DFT results

SevenNet-0 (machine-learned potential) run on magnesium zinc oxide MgZn₃O₄ (P3m1, #156) finished: mean atomic volume = 12.4 Å³ per atom
r²SCAN run on BaPd2Bi2 (P4/mmm) finished: mean atomic volume = 27.8 Å³ per atom
PBE+U run on EuPdZn (Pnma) finished: mean atomic volume = 22.2 Å³ per atom
RPBE run on Co-Cu-Al compound CoCuAl (I4mm, #107) finished: mean atomic volume = 12.4 Å³ per atom
PET-MAD-S 1.6+D3(BJ) (machine-learned potential) run on Hf₃N₈Si₃ (R3, #146), +1.5% axial strain in the [0001] direction finished: mean atomic volume = 11.5 Å³ per atom
PET-OMAD-S+D3(BJ) (machine-learned potential) run on GaAlSb2 (R3m) finished: mean atomic volume = 27.9 Å³ per atom
GGA-PBEsol run on Hg₂SSe (Cm, #8) finished: mean atomic volume = 27.2 Å³ per atom
PET-MAD-S 1.6 (machine-learned potential) run on lithium tantalum niobium oxide Li₂TaNbO₆ (R3, #146), +0.8% (0001) biaxial strain finished: mean atomic volume = 10.6 Å³ per atom
GGA-PBEsol run on Nb-Co-Cu compound Nb₆CoCu (Pm3̄, #200), -0.8% axial strain in the [001] direction finished: mean atomic volume = 15.9 Å³ per atom
SCAN run on Ta (Im-3m) finished: mean atomic volume = 17.6 Å³ per atom [experiment: volume = 18.06 Å³/atom (diffraction)]
PET-OMat-S (machine-learned potential) run on Ti-Nb-Co compound TiNbCo₄ (F4̄3m, #216) finished: mean atomic volume = 12.4 Å³ per atom
r²SCAN run on brannerite-type zinc metavanadate, -1.2% axial strain in the [010] direction finished: mean atomic volume = 11.0 Å³ per atom [experiment: unstrained ZnV2O6 (C2): volume = 11.07 Å³/atom (diffraction)]
r²SCAN run on Cd₂SSe (I2₁2₁2₁, #24), +2% (001) biaxial strain finished: mean atomic volume = 27.4 Å³ per atom
GGA-PBE run on C15 CaPd2 (Fd-3m), at 1.5 GPa finished: mean atomic volume = 19.0 Å³ per atom
PET-OMat-S (machine-learned potential) run on CdGe₂MgP₄ (I4̄, #82) finished: mean atomic volume = 22.8 Å³ per atom
r²SCAN+rVV10 run on zirconium tritelluride (ZrTe₃) (P2₁/m, #11) finished: mean atomic volume = 29.6 Å³ per atom [experiment: volume = 28.95 Å³/atom (293 K, diffraction)]
r²SCAN run on CdGeIn₂O₆ (P6̄m2, #187), under an applied pressure of 10 GPa finished: mean atomic volume = 12.3 Å³ per atom
GGA-PBEsol run on sodium niobium oxide (NaNbO₃) (R3c, #161) finished: mean atomic volume = 11.9 Å³ per atom [experiment: volume = 11.93 Å³/atom (84 K, diffraction)]
r²SCAN run on Cd₂SeTe (C2, #5) finished: mean atomic volume = 32.0 Å³ per atom
PET-MAD-S 1.6 (machine-learned potential) run on AgAsS₂ (R3̄, #148) finished: mean atomic volume = 22.3 Å³ per atom [experiment: volume = 21.44 Å³/atom (diffraction)]
PET-OMat-S (machine-learned potential) run on Co3GeSnS2 (R-3m), -0.5% biaxial strain in the (0001) plane finished: mean atomic volume = 14.7 Å³ per atom
PET-OMAD-S (machine-learned potential) run on tetragonal molybdenum monoboride finished: mean atomic volume = 10.2 Å³ per atom [experiment: volume = 10.23 Å³/atom (diffraction)]
GGA-PBEsol run on wurtzite AlP (P63mc), +2% biaxial strain in the (0001) plane finished: mean atomic volume = 21.0 Å³ per atom
GGA-PBEsol run on copper lead titanium oxide Cu₂PbTiO₄ (I4̄m2, #119) finished: mean atomic volume = 12.6 Å³ per atom